crystal; symmetry; case; theory; mean atomic volume [Å3/atom]; experimental value
Mg3Zn3S5Se; P1, #1; +1.2% uniaxial strain along [100]; r2SCAN; 21.7; -
RuS2; Pnnm, #58; -; r2SCAN; 15.4; RuS2 (Pa-3): volume 14.72 Å³/atom (diffraction)
YLa3O6; R-3, #148; -; HSE06; 17.6; -
Nb2CSe2; R-3m; +1% biaxial strain in the (0001) plane; rev-vdW-DF2; 17.5; -
Co4ZnGa3; R-3m, #166; -; HSE03; 11.5; -
C6Al2Cl10N2S4; P-1, #2; -2% uniaxial strain along [001]; rVV10; 21.6; unstrained C6Al2Cl10N2S4 (P-1): volume 22.63 Å³/atom (293 K, diffraction)
Sc2GeO2; I4/mmm, #139; -; r2SCAN; 15.9; -
ScMnGe; Pnma; -; PET-OMat-S (machine-learned potential); 16.7; -
BaPbTe2; P4/mmm, #123; -; r2SCAN; 39.7; -
NaGaCl3Br; Cm, #8; -; PET-OMAD-S (machine-learned potential); 30.5; -
CaRuC; P4/nmm, #129; at 4.5 GPa; PBEsol; 17.0; -
LaY2Lu3O9; Cm, #8; -; r2SCAN; 13.8; -